Calculations on LiBaNbO4 (I-4) with r2SCAN yield an average volume per atom of 17 Å³ per atom. Calculations on Na4TlCl5 (C2/m) with r2SCAN+rVV10 yield an average volume per atom of 24 Å³ per atom. Calculations on Cs4Au3I13 (Im-3) with PBEsol yield an average volume per atom of 42 Å³ per atom. Calculations on YPdGa2 (Cmcm) with r2SCAN yield an average volume per atom of 18 Å³ per atom. With r2SCAN, we obtain for orthorhombic LaTaO4 an average volume per atom of 14 Å³ per atom. In the lab, LaTaO4 (Cmc21) shows a volume of 13.70 Å³/atom (diffraction). With r2SCAN+rVV10, we obtain for CuBrCl5 (P-1) an average volume per atom of 28 Å³ per atom. With r2SCAN+rVV10, we obtain for double perovskite Sr2CrRuO6 (Fm-3m) an average volume per atom of 12 Å³ per atom. Calculations on La2GaGe2 (Cmcm) with PBE yield an average volume per atom of 25 Å³ per atom. Calculations on La2GeBr2 (P-3m1) with r2SCAN+rVV10 yield an average volume per atom of 33 Å³ per atom. Calculations on Zr2AlN (P6_3/mmc) with r2SCAN+rVV10 yield an average volume per atom of 16 Å³ per atom. Calculations on Cs2NaTiBr6 (Fm-3m) with r2SCAN+rVV10 yield an average volume per atom of 32 Å³ per atom. Calculations on Y3Mg (Pm-3m) with r2SCAN yield an average volume per atom of 31 Å³ per atom. Calculations on CsCuHfSe3 (Cmcm) with r2SCAN+rVV10 yield an average volume per atom of 26 Å³ per atom. Calculations on MgNbS2Cl (P3m1) with r2SCAN+rVV10 yield an average volume per atom of 19 Å³ per atom. With r2SCAN+U+rVV10, we obtain for VTcCl6 (P2/m) an average volume per atom of 22 Å³ per atom. With r2SCAN, we obtain for Ag2Cu7O8 (Cmm2) an average volume per atom of 11 Å³ per atom.